Simulation summary

r2SCAN-L predicts that C14H12F4At2N2 in P21/c, monoclinic (remark: doubtful) has an average electron effective mass of 3.08 m_e.
PBEsol gives ordered Ge1.5Si0.5C in Cm, monoclinic (at 7.5 GPa) a mean atomic volume of 13.9 Å³/atom.
LDA gives a two-dimensional (2D) nanosheet of SnGeS3 an E_vac − E_CBM of 3.72 eV.
LDA predicts that Ru2CoAgAl6 in Amm2 (remark: doubtful: it includes the strain energy of another functional's geometry) has a formation energy of -0.46 eV atom⁻¹.
rVV10 gives C18H10Cl2 in P-1, triclinic (at 2 GPa) (remark: doubtful: the cell isn't fully relaxed) a mean atomic volume of 9.3 Å³/atom. As measured, C18H10Cl2 (P-1) at ambient pressure has a volume of 10.80 Å³/atom (293 K, diffraction).
revTPSS gives Pb3MgSe2Te2 in Cmmm, orthorhombic a mean atomic volume of 29.7 Å³/atom.
HSE06 predicts that Ti3Pd5 in P4/mmm (+1.2% uniaxial strain along [100]) has a computed VBM–CBM gap of 0.00 eV.
r2SCAN predicts that SnV2 in I4/mmm, tetragonal (+1.5% biaxial strain in the (001) plane) has an electronic DOS in a window of about ±0.2 eV centered on the Fermi energy of 0.621 states/eV per atom, an average Fermi velocity of 3.329 10⁵ m/s, an elastic strain energy of 5.494 meV atom⁻¹ and a mean in-plane stress (negative in compression) of 3.607 GPa.
PBEsol gives LaY2RhPd2In3 in Amm2 a mean atomic volume of 21.7 Å³/atom.
LDA gives 1T-hafnium disulfide an average electron effective mass of 0.56 m_e.
r2SCAN predicts that Zn3NaKO4 in Cm, monoclinic has an average electron effective mass of 0.29 m_e.
BLYP predicts that Ni5Au3 in I-4m2, tetragonal (no spin) has an electronic DOS in a window of about ±0.4 eV centered on the Fermi energy of 1.950 states/eV per atom.
vdW-DF-cx predicts that Rh8RuOs in P2/m, monoclinic (-3% biaxial strain in the (100) plane) (remark: doubtful: the average over energy may be far from the value at the Fermi level itself, and can even change the other way) has an electronic DOS in a window of about ±0.2 eV centered on the Fermi energy of 1.113 states/eV per atom.
r2SCAN0 predicts that MgGeS3 in C2/c has a computed smallest direct gap of 3.562 eV.
PET-OMat-S (machine-learned potential) gives Mg3S2Se in R3m, rhombohedral a bulk modulus K of 50 GPa.
LDA predicts that TiCu2Al in Fm-3m (-2.4% biaxial strain in the (111) plane) has an electronic DOS in a window of about ±0.2 eV centered on the Fermi energy of 0.424 states/eV per atom and an average Fermi velocity of 4.923 10⁵ m/s.
r2SCAN+rVV10+SOC predicts that CsHg in Pm-3m has a mean atomic volume of 42.5 Å³/atom.
PBEsol predicts that GaFeMnV in F-43m, cubic (+2.4% uniaxial strain along [111]) has a mean atomic volume of 11.6 Å³/atom.
MS-B86bl gives MoFe3 in Pm-3n, cubic (remark: doubtful) a total magnetic moment per atom of 1.43 μ_B/atom.
SOGGA11 predicts that C4H2N10O7 in Pc, monoclinic (at 1.5 GPa) (remark: doubtful) has a direction-averaged hole mass m_h (harmonic mean) of 3.632 m_e.
PBEsol gives AgCo in P3m1, trigonal an atomic orbital magnetic moment (most magnetic element) of 0.101 μ_B.
rev-vdW-DF2 predicts that Pt3NbS8 in P-3m1, trigonal (+1.2% biaxial strain in the (0001) plane) has an electronic DOS in a window of about ±0.4 eV centered on the Fermi energy of 0.243 states/eV per atom, an elastic strain energy of 3.187 meV atom⁻¹ and a mean in-plane stress (negative in compression) of 2.260 GPa.
TASK predicts that Rb3ReO4 in Imm2 (+2.4% uniaxial strain along [001]) has an onset of the high-absorption region (α ≥ 10/μm) of 4.610 eV, a power reflection coefficient at 589 nm of 8.147 %, a n(589 nm) of 1.799, an optical extinction coefficient at a wavelength of 589 nm of 0.000, a n(193 nm) of 2.387 and an optical extinction coefficient at a wavelength of 193 nm of 1.297.
r2SCAN predicts that SnNi2Ba2 in C2/c, monoclinic has a calculated density of 6.625 g/cm³, a mean nearest-neighbour (NN) spacing of 2.848 angstrom, an a of 10.15 angstrom, a unit cell dimension b of 6.254 angstrom, a c-axis length of 8.258 angstrom and a cell angle beta (conventional cell) of 102.4 degrees.